## LuMoO4 [P-1]
r2SCAN0 results
remark: without LO-TO splitting
highest phonon wavenumber at q = 0 (without LO–TO splitting): 880 cm⁻¹

## ScTi₄N₄ [I4/m]
DFT (r2SCAN) results
root mean square Fermi velocity: 4.32 10⁵ m/s
ωp,a: 3.02 eV
Drude plasma frequency for E ∥ b: 3.02 eV
plasma energy along the c direction: 4.84 eV

## indium monotelluride (InTe) [I4/mcm]
HSE06+D3 results
average volume per atom: 29.8 Å^3/atom
observed: InTe (Fm-3m): volume 29.22 Å³/atom (diffraction)

## ordered AlSb₀.₅P₀.₅ [I4̄2d]
r2SCAN+rVV10 results
maximum directional lattice thermal conductivity at room temperature from the Boltzmann transport equation with r2SCAN: 32.64 W/mK

## CuAu-ordered InGaP2 [P-4m2]
a calculation of effective masses (r2SCAN on HSE06's structure, without spin-orbit coupling) results
energy separation to the next band at the valence band maximum: 0.00 eV

## Sc₃MgIn₄ [I4/mmm]
DFT-PBEsol results
shear modulus: 43 GPa
Young's modulus: 108 GPa

## Cu₂HgSiSe₃S [Cm]
a fit to the RPA's screening (on r2SCAN's bands) results
range-separation parameter: 1.23 Å⁻¹

## Ca₃Rh₄Ga₄ [I4̄3m]
DFT-PBEsol results
bulk modulus K: 102 GPa

## 2H-silver cobalt oxide
DFT (r2SCAN) results
average volume per atom: 10.9 Å^3/atom

## CdClF [R-3m]
r2SCAN+rVV10 results
exfoliation energy (E_exf): 13.2 meV/Å²

## Ba₂ZnS₃ [Pnma]
G0W0 with spin-orbit coupling results
calculated VBM–CBM gap: 3.60 eV
observed: band gap 3.18 eV (powder, optical absorption spectrum)

## Ca₂Rh₃Ga [R3̄m]
r2SCAN, for the best-conducting or the mean polarisation results
remark: above a zero of ε1 at 1.37 eV that is too damped to count
energy of the first plasmon for the polarisation of highest conductivity or averaged over polarisations: 8.92 eV

## strontium orthostannate (Sr₂SnO₄) [P4₂/ncm]
AMSET (on r2SCAN's bands) results
electron drift mobility in the photodiode: 56.5 cm²/(V s)
μh (photodiode): 2.1 cm²/(V s)

## Ta5GeB2 [I4/mcm]
DFT (r2SCAN) results
intermediate principal plasma energy normalized to the largest: 1
solar-weighted absorptance of a planar surface: 46 %
daylight transmittance at a film thickness of 200 nm: 0.00 %
−Re(ε)/Im(ε) at a wavelength of 555 nm: 0.00
power reflection coefficient at 555 nm: 49 %
reflectivity difference ΔR between polarisations at λ = 555 nm: 6 points

## SrZn₂Sb₂(0001) surface [P3̄m1]
DFT (r2SCAN) results
valence band maximum below the vacuum level: 4.67 eV

## TlBa₂FeO₅(010) surface [Cmc2₁]
r2SCAN+U results
E_surf: 0.74 J/m²